[rev-vdW-DF2] GaSe (space group P6̄m2), Mg incorporated on the Ga sublattice (site 1 of 2), 1 in 16: theoretical widest gap in the density of states around EF = 0.301 eV, theoretical energy gap between occupied and unoccupied states = 0.000 eV [experiment: undoped GaSe (layered bulk, P-6m2): band gap = 2.1 eV (photoluminescence)]